Within SCAN, a neutral H interstitial in GaAl2N3 in P2 (24-atom cell, from the pure elements) (remark: doubtful: it includes the strain energy of another functional's geometry) is found to have an E_form of 3.62 eV.
Within PET-OMat-S (machine-learned potential), the neutral point defect V_O in rock-salt SrO (32-atom cell, Sr-rich) is found to have an E_form of 0.94 eV.
The (110) face of ZrTiSi4 in No. 22 (8.5 Å film) was studied in LDA (remark: doubtful: it includes the strain energy of another functional's geometry), where its E_surf equals 2.32 J m⁻².
Within RPBE, the (110) face of FeRu in No. 123 (3.6 Å film) (remark: doubtful: it includes the strain energy of another functional's geometry) is found to have an E_surf of 2.69 J m⁻².
The (0001) face of Tl6TeO6 in No. 148 (7.5 Å film) was studied in PBE, where its E_surf equals 0.11 J m⁻².
The (100) face of LaAgOS in No. 129 (16.4 Å film) was studied in r2SCAN, where its E_surf equals 0.97 J m⁻².
Sn3SiGe4 in No. 42 was studied in r2SCAN, where its calculated density equals 5.226 g/cc, its avg. NN distance r_NN equals 2.522 Å, its lattice parameter along the a axis equals 8.456 Å, its length of lattice vector b equals 8.461 Å, its lattice parameter c equals 11.99 Å and its mean nearest-neighbour (NN) distance of tin for a coordination number of 4 equals 2.676 Å.
Within PBEsol, In2PSb in No. 160 is found to have a lattice parameter along the a axis of 4.379 Å, a lattice parameter c of 21.58 Å, a calculated density of 5.316 g/cc, an avg. NN distance r_NN of 2.619 Å and a minimum interatomic distance of 2.545 Å.
Within PBEsol, Mo in Im-3m is found to have a lattice parameter along the a axis of 3.131 Å. When it is measured, a = 3.147 Å (bcc, polycrystal, 298 K, sintered bar and arc-cast ingot, polished section).
Within PET-OMAD-S (machine-learned potential), MgCu3 in No. 166 (remark: without LO-TO splitting) is found to have a highest optical phonon frequency at Γ of 289 cm^-1.
Within PBEsol, C54 TiGe2 in No. 70 is found to have an atomic volume of 15.5 Å³ per atom. Experiment gives it a volume of 15.97 Å³/atom (diffraction).
The neutral point defect V_Zn (site 1 of 2) in CdZnO2 in No. 156 (32-atom cell) was studied in HSE03, where its calculated widest gap in the density of states around E_F equals 0.331 eV, its calculated gap between the highest occupied and lowest unoccupied levels equals 0.316 eV, its total spin magnetic moment of the cell equals 2 Bohr magnetons and its largest on-site spin moment equals 0.487 Bohr magnetons.
CaHfTe3 in No. 62 was studied in HSE06, where its calculated band gap E_g equals 0.71 eV.
The neutral point defect V_W (site 1 of 3) in W3MoS4Se4 in No. 25 (24-atom cell) was studied in HSE06 (remark: doubtful: the moment doesn't fit the electron count, so bands are partly filled on this k-mesh), where its calculated gap between the highest occupied and lowest unoccupied levels equals 0.000 eV, its total spin magnetic moment of the cell equals 1.5 Bohr magnetons and its largest on-site spin moment equals 0.192 Bohr magnetons.
The neutral point defect Cu_i in ZnSiO3 in No. 2 (30-atom cell) was studied in PBEsol, where its maximum host-atom displacement equals 0.374 Å.
A neutral As-on-Ga antisite (site 1 of 2) in GaB6As in C2 (32-atom cell) was studied in PBE (remark: doubtful: the average over energy may be far from the value at the Fermi level itself, and can even change the other way), where its density of states N(E) averaged over approximately E_F ± 0.4 eV equals 0.050 states/eV per atom.
The (111) face of MgCd3 in No. 221 (5.1 Å film) was studied in PBE+D3(BJ), where its work function φ equals 3.94 eV.
In3Ga2As5 in No. 8 was studied in PBE+D3(BJ), where its calculated band gap E_g equals 0.00 eV.
A neutral vanadium antisite on the Si site (next to 1 Co and 3 Ni) in V2CoNiSi2 in No. 160 (24-atom cell) was studied in LAK, where its density of states N(E) averaged over approximately E_F ± 0.4 eV equals 0.315 states/eV per atom, its spin polarization near E_F equals 47.59 %, its total spin magnetic moment of the cell equals 4.979 Bohr magnetons and its largest on-site spin moment equals 1.902 Bohr magnetons.
Within PBEsol, Ge2SSe in No. 8 is found to have a minimum interatomic distance of 2.565 Å.
Within PBE+D3(BJ), the point defect Nb_V in MoVS4 in No. 187 (1 in 4) is found to have a lattice parameter along the a axis of 3.165 Å, a lattice parameter c of 11.86 Å, an average distance from the impurity site to the 6 nearest atoms of 2.424 Å and a lattice volume change on a per-atom basis of 1.796 %.
The (10-10) face of wurtzite AlP (13.5 Å film) was studied in PBE, where its electron affinity χ equals 3.92 eV.
Within r2SCAN, the neutral point defect Nb_Ta (site 2 of 2) in TiTa2NbC4 in No. 160 (32-atom cell, from the pure elements) is found to have an E_form of 0.14 eV.
Within AM05, diamond-cubic Ge (remark: doubtful) is found to have a density of states N(E) averaged over approximately E_F ± 0.2 eV of 0.015 states/eV per atom.